Pt3Zn2Ni in C2/m / MACE-MPA-0 (machine-learned potential) / G_Hill 66.17 GPa / Young's modulus E in the Hill approximation 177.2 GPa / highest Γ-point phonon frequency of the simulation cell 192.4 1/cm / E_mix (ref. PtZn and PtNi, both P4/mmm) 8.622 meV/atom / ν_VRH 0.339 / longitudinal sound velocity vl (polycrystalline) 4.238 km s⁻¹
ZrSnSe4 in P2/m, two-dimensional crystal, 2 layers / LDA / E_vac − EF 6.1 eV
NaH (sodium hydride) in Fm-3m / PW91 / atomic volume 14 Å3/atom [measured: volume = 14.53 Å³/atom (diffraction)]
Cd2HgZn2S5 in R3m / LDA / calculated Eg 0.4 eV
As2Sb2SeS5, two-dimensional crystal / revPBE / calculated Eg 0.4 eV
Zr6AlSn in Pm-3, neutral zirconium-on-tin antisite (Zr_Sn), 32-atom cell, from the pure elements / r²SCAN (remark: doubtful) / E_f 1.6 eV
Ru (ruthenium metal), (10-10) slab, 9.4 Å film / RPBE (remark: doubtful: it includes the strain energy of another functional's geometry) / γ_surf 2.9 J/m^2
RbTl3Ga4Se4Te4 in C222 / LDA (remark: doubtful: it includes the strain energy of another functional's geometry) / E_mix (ref. TlGaSeTe and RbGaSeTe, both Fmmm) 0.672 meV/atom
SnPtS4 in C2/m / PBE+D3(BJ) / mean interlayer d-spacing 5.405 Å
Na3I2Cl in C2/c / SevenNet-0 (machine-learned potential) / bulk modulus B0 16 GPa
GaAlSb2 in P3m1, neutral gallium vacancy (V_Ga), 36-atom cell, from the pure elements / r²SCAN (remark: doubtful) / E_f 2.6 eV
In2Ga4AsSb5 in Pm, neutral antimony vacancy (V_Sb) (site 2 of 5), 24-atom cell / PBE+D3(BJ) / density of states within about 0.4 eV of the Fermi energy 0.171 states/eV per atom
hexagonal zinc(II) sulfide, (10-10) slab, 13.3 Å film / PBEsol / electron affinity (EA) 4.0 eV [measured: ZnS (zincblende, F-43m): electron affinity = 3.9 eV]
rutile hafnium dioxide / PBE / atomic volume 13 Å3/atom [measured: HfO2 (P21/c): volume = 11.53 Å³/atom (diffraction)]
In3AlN2P2 in Cmm2, mercury-on-indium substitution (Hg_In) (site 2 of 2), 16.7% Hg / LAK / density of states within about 0.4 eV of the Fermi energy 0.140 states/eV per atom
rutile-type zirconium oxide in P42/mnm, neutral zirconium vacancy (V_Zr), 24-atom cell, O-rich / PBEsol (remark: doubtful) / E_f 6.3 eV